Calculated properties

Task: estimate the GGA-PBEsol result for Ni3Sb2PBr (C2).
Answer: V/N 17.2 Å3/atom

Task: estimate the MACE-MPA-0 (machine-learned potential) result for ZrHfGe$_{2}$O$_{8}$ (#82).
Answer: V/N 10.7 Å3/atom

Task: estimate the PET-OMat-S (machine-learned potential) result for CdGeN$_{2}$ (cadmium germanium nitride) (#156) ((0001) plane strained biaxially by +1%).
Answer: V/N 14.2 Å3/atom

Q: What does PBE+U give for EuB$_{4}$O$_{7}$ (europium(II) tetraborate) (#31)?
A: The V/N is 8.7 Å3/atom.
Experimentally, EuB4O7 (Pmn21) has a volume of 8.41 Å³/atom (diffraction).

Task: estimate the MACE-MPA-0 (machine-learned potential) result for MoVN$_{2}$ (#194) ((0001) plane strained biaxially by -1.6%).
Answer: V/N 9.2 Å3/atom

Q: What does GGA-PBEsol give for ordered In$_{0.5}$Al$_{0.5}$Sb (#160) (P = 8 GPa)?
A: The V/N is 28.0 Å3/atom.

Task: estimate the GGA-PBE result for rutile WO2 (P42/mnm).
Answer: V/N 11.1 Å3/atom
Experiment gives WO2 (P21/c) a volume of 11.09 Å³/atom (diffraction).

Q: What does GGA-PBE give for Fe$_{2}$MgB$_{2}$ (#139) (remark: not the ground state)?
A: The V/N is 10.0 Å3/atom.

Task: estimate the PET-OMAD-S (machine-learned potential) result for LaY2 (P-6m2) (-1.2% uniaxial strain along [11-20]).
Answer: V/N 32.2 Å3/atom

Q: What does GGA-PBEsol give for Ti$_{2}$BiKO$_{6}$ (#38)?
A: The V/N is 12.2 Å3/atom.

Task: estimate the r²SCAN result for rocksalt lutetium monotelluride.
Answer: V/N 27.2 Å3/atom
In experiments on LuTe (Fm-3m), the volume is 26.48 Å³/atom (diffraction).

Q: What does MACE-MPA-0 (machine-learned potential) give for CoAl2 (P-3m1) (at 4 GPa)?
A: The V/N is 13.1 Å3/atom.

Q: What does GGA-PBE give for PtRu$_{3}$ (#44)?
A: The V/N is 14.3 Å3/atom.

Q: What does GGA-PBE give for cubic perovskite PZO?
A: The V/N is 14.8 Å3/atom.
Experimentally, PbZrO3 (Pbam) has a volume of 14.27 Å³/atom (100 K, diffraction).

Task: estimate the PET-OMat-S (machine-learned potential) result for Zr6FeTe2 (P-62m) (-3% uniaxial strain along [1-100]).
Answer: V/N 21.1 Å3/atom

Q: What does LDA give for c-boron nitride?
A: The V/N is 5.7 Å3/atom.
When it is measured, the volume is 5.91 Å³/atom (diffraction).

Task: estimate the Stillinger-Weber (force field) result for zinc-blende CdS (F-43m) (-2% uniaxial strain along [001]).
Answer: V/N 24.6 Å3/atom
As measured, unstrained CdS (F-43m) has a volume of 24.81 Å³/atom (diffraction).

Task: estimate the PET-MAD-S 1.6 (machine-learned potential) result for PbSc$_{3}$C (#221).
Answer: V/N 18.8 Å3/atom

Q: What does MACE-MPA-0 (machine-learned potential) give for ZrCoN$_{2}$Cl (#22) ((001) plane strained biaxially by +2.4%) (remark: doubtful)?
A: The V/N is 15.0 Å3/atom.

Q: What does PW91 give for TiZrHf$_{2}$O$_{8}$ (#111) ((001) plane strained biaxially by +1.2%)?
A: The V/N is 11.2 Å3/atom.

Task: estimate the PET-OMat-S+D3(BJ) (machine-learned potential) result for elpasolite cesium lithium yttrium chloride (#225) (P = 6 GPa).
Answer: V/N 24.0 Å3/atom
In the lab, Cs2LiYCl6 (Fm-3m) at ambient pressure shows a volume of 28.82 Å³/atom (diffraction).

Task: estimate the PET-MAD-S 1.6 (machine-learned potential) result for AuCNS (P63mc).
Answer: V/N 21.4 Å3/atom

Q: What does GGA-PBE give for Ni3Pd (Pmmn)?
A: The V/N is 12.1 Å3/atom.

Task: estimate the GGA-PBEsol result for AgCrO$_{2}$ (silver chromite) (#160) (remark: not the ground state).
Answer: V/N 11.4 Å3/atom
In experiments on AgCrO2 (R-3m), the volume is 11.90 Å³/atom (diffraction).